Compound, Space group, Case, Theory, Remark, Total magnetic moment per atom [μ_B/atom], observed
MnB2, "P6/mmm, #191", +1.6% biaxial strain in the (0001) plane, PBE, -, 0.00, "unstrained MnB2 (AlB2 type, P6/mmm): saturation moment per atom 0.0833 μB (bulk magnetic measurements)"
Mn3SSe2, "C2/m, #12", +4.5% biaxial strain in the (010) plane, PBEsol, -, 0.00, -
FeOCl, P2/c, +1% uniaxial strain along [100], LDA, -, 0.00, -
FeCoNi2, "Pmm2, #25", "-3% biaxial strain in the (001) plane, other dimensions held", PBE, -, 1.32, -
CuFeOTe, "P4/nmm, #129", -, rev-vdW-DF2, -, 0.87, -
ZrTiCr2Fe2, Amm2, -, PBE, -, 0.32, -
InSbNi2O6, R3, -2% biaxial strain in the (0001) plane, r2SCAN, -, 0.00, -
LuMn2Si2, "I4/mmm, #139", -, PBEsol, -, 0.67, -
NaLaMn2O6, "P4/mmm, #123", -, PBEsol, not the ground state, 0.60, -
Ru2CoCu, Pmm2, -, LDA, -, 0.39, -
Co2NiPt3, P-3m1, -, PBE, -, 0.94, -
BaZrNi10, "P6/mmm, #191", "+2% biaxial strain in the (0001) plane, other dimensions held", PBE, -, 0.28, -
CaFeSi2O6, "C2/c, #15", -1% biaxial strain in the (100) plane, PBEsol, -, 0.40, -
MnGaGe, P4/nmm, -, RPBE, -, 0.71, "saturation moment per atom 0.5533 μB (4.2 K, saturation magnetization)"
ZrV3N4, "Cmmm, #65", -, PBE, not the ground state; doubtful, 0.16, -
Ba4CaV5O15, "P4/m, #83", -, r2SCAN, -, 0.20, -
AuCoIn, "P63/mmc, #194", -, PBE, -, 0.25, -
Gd2NiAlO6, "P4/mmm, #123", at 4.5 GPa, PBE, doubtful, 1.44, -
inverse trirutile Mn2TeO6, "P42/mnm, #136", -, PBEsol, -, 0.67, -
CoCl2, -, sheet, HSE06, -, 1.00, -
NiPd, "P-6m2, #187", -, revPBE, -, 0.53, -
LaFeGa2O6, "I-42m, #121", -, PBE, -, 0.50, -
HfCrSb2, "P-3m1, #164", -1% biaxial strain in the (0001) plane, PBEsol, -, 0.00, -
RuNi2Cu2, "I4/mmm, #139", -, PBEsol, -, 0.23, -
hexagonal perovskite NaBa3Ru2O9, -, -, WC, not the ground state, 0.00, -
Sr2TiRuO6, "P4/mmm, #123", -, PBE, -, 0.01, -
Cu2CoMnO4, I-4m2, +1% biaxial strain in the (001) plane, PBEsol, -, 0.58, -
Li2VSe2, P-4m2, spins alternating (001) planes, HSE06, -, 0.00, -
α-GdC2, -, -, r2SCAN, not the ground state, 2.34, -
Sr2VTaO6, P4/mmm, -, PBE, -, 0.20, -
ZrV3O8, "C2/m, #12", -3% uniaxial strain along [010], r²SCAN+rVV10, -, 0.25, -
Co3Pd, "C2/m, #12", -, PBEsol, -, 1.38, -